Computed values

| compound | symmetry | system | method | remark | result | experiment |
|---|---|---|---|---|---|---|
| LaSb5O12 | R-3m | +1.5% biaxial strain in the (0001) plane, other dimensions held | LDA | doubtful | hole mass (harmonic mean over directions) 2.123 m_e | - |
| IrCoNiAl | F-43m, no. 216 | - | PET-OMat-S (machine-learned potential) | - | volume 12.5 Å³ per atom | - |
| WVC2 | Pmm2, no. 25 | -2.25% equibiaxial strain in (100) | PBE | - | lattice constant a 2.804 Å; lattice constant b 2.816 Å; lattice constant c 4.869 Å; density 11.18 g/cm³; mean distance to the nearest neighbour 2.134 Å; shortest distance from W to its first shell of neighbours 2.161 Å | - |
| HfZrNi2Al2 | Amm2, no. 38 | -1% equibiaxial strain in (001) | PBEsol | - | density of states within about 0.4 eV of the Fermi level 0.513 states/eV per atom; energy relative to the unstrained cell 2.621 meV/atom; mean in-plane stress, positive in tension -2.781 GPa | - |
| GaBAsSb | R3m, no. 160 | - | PBE | - | lowest optical phonon at the zone centre (negative if imaginary) 27.50 cm⁻¹ | - |
| TiSi | F-43m, no. 216 | 12 GPa | RPBE | - | volume 21.3 Å³ per atom | - |
| ZrSnSe4 | P-3m1, no. 164 | - | PBE | doubtful: it includes the strain energy of another functional's geometry | formation energy -0.83 eV per atom | - |
| ordered CdTe0.25Se0.75 | P-43m, no. 215 | - | PET-OMAD-S (machine-learned potential) | without LO-TO splitting | highest zone-center phonon frequency 177 cm⁻¹ | - |
| wurtzite MgTe | - | +1% equibiaxial strain in (11-20) | SCAN | - | volume 33.9 Å³ per atom | unstrained MgTe (P63mc): volume 33.00 Å³/atom (diffraction) |
| MgZnGe2O6 | R3 | on the lattice of MgZnSn2O6 | r2SCAN | - | bulk modulus 28 GPa | - |
| Ca2SnGeF8 | P4mm, no. 99 | 1 GPa | r2SCAN+rVV10 | - | change in volume -2.436 % | - |
| HfW2TiO8 | P2/m | - | r2SCAN | - | shortest distance from W to its first shell of neighbours 1.914 Å; longest distance from W to its first shell of neighbours 2.047 Å | - |